Simulation summary

Q: What does r²SCAN give for triclinic Y<sub>3</sub>(BO<sub>3</sub>)S<sub>3</sub> (P-1)?
A: The B–O nearest-neighbor distance is 1.37 angstrom, the Y–O nearest-neighbor distance is 2.23 angstrom and the Y–S nearest-neighbor distance is 2.72 angstrom.

Task: estimate the r2SCAN+rVV10 result for K3MnSc3Se8 (R-3m).
Answer: electron band mass 0.87 m_e

Task: estimate the r²SCAN result for tetragonal TaNbSi<sub>2</sub>As<sub>2</sub> (P4mm).
Answer: theoretical band gap including spin-orbit coupling 0.00 eV

Task: estimate the r2SCAN+rVV10 result for rhombohedral Cs<sub>3</sub>Sc<sub>3</sub>PaSe<sub>8</sub> (R-3m).
Answer: volume per atom 31.1 Å³/atom

Task: estimate the r²SCAN result for tetragonal PrMg<sub>12</sub> (I4/mmm).
Answer: unscreened Drude ħω_p 4.25 eV, minimum unscreened ħω_p over polarizations 3.52 eV, lowest bulk plasmon energy 10.98 eV, negative of the ratio of the real to the imaginary part of the permittivity at 633 nm 1.1, solar absorptance at zero transmittance 24 % and daylight transmission at 10 nm thickness 17 %

Task: estimate the r²SCAN result for tetragonal Sc<sub>2</sub>RuAuC (P4/mmm).
Answer: Im ε<sub>inter</sub> at ħω = 3 eV 9.6 and Im ε<sub>inter</sub> at ħω = 5 eV 11

Q: What does HSE06 give for monoclinic Sr<sub>2</sub>LaSbO<sub>6</sub> (P2<sub>1</sub>/c)?
A: The theoretical minimum direct band gap is 5.72 eV, the theoretical band gap including spin-orbit coupling is 5.51 eV and the theoretical E<sub>g</sub>^dir (with SOC) is 5.73 eV.

Q: What does r2SCAN+rVV10 give for C12H24N10O8Zn (P-1)?
A: The incompressibility is 24 GPa.

Q: What does r2SCAN+rVV10 give for tetragonal NaCd<sub>2</sub>GaTe<sub>4</sub> (I-42m)?
A: The electron band mass is 0.15 m_e.

Task: estimate the r²SCAN result for tetragonal Ti<sub>2</sub>NbRh<sub>3</sub> (P4/mmm).
Answer: volume-normalised absorption cross-section of a small spherical particle in water over 400–700 nm 11 μm²/μm³ and volume-normalised absorption cross-section of a small spherical particle in water over 700–1350 nm 4.3 μm²/μm³

Task: estimate the r2SCAN+U+rVV10 result for Br₂Cs₂F₄W (I4/mmm).
Answer: electron effective mass in the ab plane 46 m_e

Q: What does r2SCAN+rVV10 give for monoclinic SrHfBr<sub>6</sub> (C2/m)?
A: The energy above the hull (EAH) is 37 meV per atom, the E<sub>coh</sub> is 4.04 eV atom⁻¹, the mass density is 4.61 g/cm^3 and the energy of formation including the spin-orbit interaction is -1.849 eV atom⁻¹.

Task: estimate the r2SCAN+rVV10 result for orthorhombic Ba<sub>5</sub>Sn<sub>2</sub>P<sub>6</sub> (Pbam).
Answer: incompressibility 43 GPa

Task: estimate the r2SCAN+rVV10 result for monoclinic HfCl<sub>4</sub> (C2/c).
Answer: theoretical E<sub>g</sub>^dir (with SOC) 4.23 eV

Q: What does r²SCAN give for tetragonal KCu<sub>4</sub>S<sub>3</sub> (P4/mmm) (remark: metallic, and in good metals electrons carry most of the heat)?
A: The electronic thermal conductivity from the Wiedemann–Franz law at room temperature is 9.4 W/m·K, the K/G is 2.46, the P-wave velocity V<sub>P</sub> is 4.16 km/s, the transverse elastic wave velocity v<sub>t</sub> is 2.14 km/s, the average sound velocity is 2.39 km/s, the characteristic Debye temperature Θ is 276 K and the κ<sub>ph</sub>,min is 0.70 W/m·K.
As measured, KCu4S3 (P4/mmm) has a mean speed of sound of 2.098 km/s (polycrystal, ultrasonic measurement).

Task: estimate the r²SCAN result for monoclinic Sr<sub>3</sub>La<sub>2</sub>N<sub>4</sub> (C2/m).
Answer: CIE 1976 lightness 60, a* value -6, color parameter b* 5 and CIELAB chroma C* 8

Q: What does r²SCAN give for tetragonal Zr<sub>5</sub>Co<sub>2</sub>Rh (I4/mcm)?
A: The ⟨V<sub>Bader</sub>⟩(Zr) is 16.1 Å3, the ⟨V<sub>Bader</sub>⟩(Co) is 19.2 Å3 and the ⟨V<sub>Bader</sub>⟩(Rh) is 28.1 Å3.

Q: What does r2SCAN+rVV10 give for monoclinic C<sub>10</sub>H<sub>10</sub>CdCl<sub>2</sub>N<sub>2</sub>S<sub>2</sub> (C2/c)?
A: The per-atom electron population of the occupied C(2p) states is 2.7, the mean energy of the filled carbon 2p states measured from the valence band edge is -5.36 eV, the per-atom electron population of the occupied S(3p) states is 4.5, the mean energy of the filled sulfur 3p states measured from the valence band edge is -1.81 eV, the per-atom electron population of the occupied Cl(3p) states is 5.7 and the mean energy of the filled chlorine 3p states measured from the valence band edge is -1.75 eV.

Task: estimate the r²SCAN result for YMoN2 (Pnma).
Answer: average net Bader charge per Y atom 1.96 e, average net Bader charge per Mo atom 1.33 e and average net Bader charge per N atom -1.64 e

Task: estimate the r²SCAN result for orthorhombic Er<sub>3</sub>Ir<sub>3</sub>Ga<sub>8</sub> (Immm).
Answer: bare plasma frequency ω<sub>pl</sub> 2.95 eV, Fermi velocity v<sub>F</sub> (rms) 3.66 ×10⁵ m/s, bulk resistivity × electron mean free path 22.9 ×10⁻¹⁶ Ω m², smallest intraband plasma frequency 2.22 eV, highest plasma frequency ω<sub>p</sub> in any direction 3.31 eV and resistivity × MFP along the best axis 18.3 ×10⁻¹⁶ Ω m²

Task: estimate the r²SCAN result for cubic Th<sub>2</sub>C<sub>3</sub> (I-43d).
Answer: volume per atom 15.7 Å³/atom

Q: What does r2SCAN+U give for Na4Cu(P3O9)2·4H2O (P-1)?
A: The absolute difference between majority- and minority-spin VBM energies is 0.22 eV and the width of the fully spin-polarized energy window above the CBM is 2.66 eV.

Q: What does r²SCAN give for RaTiTeO6 (P-31c)?
A: The ΔE(VB1–VB2) is 0.20 eV.

Q: What does r2SCAN+rVV10 give for tetragonal Sr<sub>2</sub>MgPd<sub>4</sub>Bi<sub>3</sub> (P-4m2)?
A: The Im ε<sub>inter</sub> at ħω = 0.5 eV is 68, the Im ε<sub>inter</sub> at ħω = 0.75 eV is 35, the Im ε<sub>inter</sub> at ħω = 1 eV is 21, the Im ε<sub>inter</sub> at ħω = 1.25 eV is 21, the Im ε<sub>inter</sub> at ħω = 1.5 eV is 17 and the Im ε<sub>inter</sub> at ħω = 2 eV is 10.

Q: What does r2SCAN+rVV10 give for triclinic C<sub>7</sub>H<sub>3</sub>OClF<sub>2</sub> (P-1)?
A: The elastic modulus c<sub>45</sub> is 0.0 GPa, the elastic modulus c<sub>46</sub> is 0.1 GPa and the elastic modulus c<sub>56</sub> is -1.8 GPa.

Task: estimate the r²SCAN result for orthorhombic Nb<sub>5</sub>WMo<sub>6</sub> (Immm).
Answer: DOS at E<sub>F</sub> 0.53 per eV per atom

Q: What does r2SCAN+rVV10 give for monoclinic C<sub>11</sub>H<sub>18</sub>O<sub>3</sub>S<sub>2</sub> (P2<sub>1</sub>)?
A: The b-axis hole effective mass is 15 m_e.

Task: estimate the r²SCAN result for orthorhombic Y<sub>2</sub>GaSnGe (Pmmn).
Answer: CIE 1976 lightness 78, a* value 1, color parameter b* 3 and CIELAB chroma C* 3

Q: What does r²SCAN give for ZrIr3B4 (P63/m)?
A: The Zr-4d N(E<sub>F</sub>) per eV per Zr atom is 0.64, the Ir-5d N(E<sub>F</sub>) per eV per Ir atom is 0.34 and the B-2p N(E<sub>F</sub>) per eV per B atom is 0.16.

Task: estimate the r²SCAN result for tetragonal ScPt<sub>5</sub>Ge (P4/mmm).
Answer: Pt–Ge nearest-neighbor distance 2.52 angstrom and Sc–Pt nearest-neighbor distance 2.81 angstrom

Q: What does r²SCAN give for orthorhombic TaMo<sub>7</sub> (Immm) (remark: metallic, and in good metals electrons carry most of the heat)?
A: The K/G is 2.19, the P-wave velocity V<sub>P</sub> is 6.18 km/s, the transverse elastic wave velocity v<sub>t</sub> is 3.29 km/s, the average sound velocity is 3.68 km/s, the characteristic Debye temperature Θ is 436 K and the κ<sub>ph</sub>,min is 1.1 W/m·K.

Task: estimate the r²SCAN result for orthorhombic ZrNb<sub>2</sub>Sb (Cmcm).
Answer: ⟨V<sub>Bader</sub>⟩(Zr) 17.0 Å3, ⟨V<sub>Bader</sub>⟩(Nb) 18.1 Å3 and ⟨V<sub>Bader</sub>⟩(Sb) 28.1 Å3